Computed values

Task: estimate the r2SCAN+rVV10 result for GeW$_{17}$Se$_{36}$ (P$\bar{6}$m2, No. 187).
Answer: shear modulus μ 36 GPa and Young's modulus of elasticity 87 GPa

Q: What does r2SCAN+rVV10 give for Hg$_8$Cd$_7$PtTe$_8$Se$_8$ (P1, No. 1)?
A: The shear modulus μ is 12 GPa and the Young's modulus of elasticity is 32 GPa.

Q: What does r2SCAN+rVV10 give for Ti$_5$Bi (P2$_1$/m, No. 11)?
A: The shear modulus μ is 48 GPa and the Young's modulus of elasticity is 126 GPa.

Q: What does r²SCAN give for CdPuO4 (C2/m)?
A: The shear modulus μ is 33 GPa and the Young's modulus of elasticity is 91 GPa.

Q: What does r2SCAN+rVV10 give for Bi24HfSb7Se48 (Cm)?
A: The shear modulus μ is 9 GPa and the Young's modulus of elasticity is 25 GPa.

Q: What does r2SCAN+rVV10 give for Ba6ZrS8 (Fm-3m)?
A: The shear modulus μ is 26 GPa and the Young's modulus of elasticity is 65 GPa.

In experiments on ZnSe (F-43m), the shear modulus is 29.1 GPa and the Young's modulus is 67 GPa (polycrystal, standard CVD).
Q: What does r2SCAN+rVV10 give for ZnSe (Fm-3m)?
A: The shear modulus μ is 43 GPa and the Young's modulus of elasticity is 111 GPa.

Q: What does GGA-PBEsol give for Hf$_3$Ge$_2$ (P4/mbm, No. 127)?
A: The shear modulus μ is 92 GPa and the Young's modulus of elasticity is 227 GPa.

Task: estimate the r²SCAN result for CaLa$_4$N$_4$ (I4/m, No. 87).
Answer: shear modulus μ 49 GPa and Young's modulus of elasticity 123 GPa

Q: What does r2SCAN+rVV10 give for HgCdSe$_2$ (I$\bar{4}$2d, No. 122)?
A: The shear modulus μ is 13 GPa and the Young's modulus of elasticity is 37 GPa.

Task: estimate the r²SCAN result for rock-salt LaS (Fm-3m).
Answer: shear modulus μ 41 GPa and Young's modulus of elasticity 107 GPa

Task: estimate the r²SCAN result for TaSbO5 (C2/c).
Answer: shear modulus μ 114 GPa and Young's modulus of elasticity 293 GPa

Q: What does r2SCAN+rVV10 give for Th4As3Se (Pmmm)?
A: The shear modulus μ is 46 GPa and the Young's modulus of elasticity is 121 GPa.

Q: What does r²SCAN give for SrPbLa8Si6O26 (P3)?
A: The shear modulus μ is 55 GPa and the Young's modulus of elasticity is 144 GPa.

Q: What does r²SCAN give for LiZrGa$_2$ (P4/mmm, No. 123)?
A: The shear modulus μ is 68 GPa and the Young's modulus of elasticity is 162 GPa.

Q: What does r2SCAN+U give for LiNi$_3$O$_4$ (Pm$\bar{3}$m, No. 221)?
A: The shear modulus μ is 105 GPa and the Young's modulus of elasticity is 268 GPa.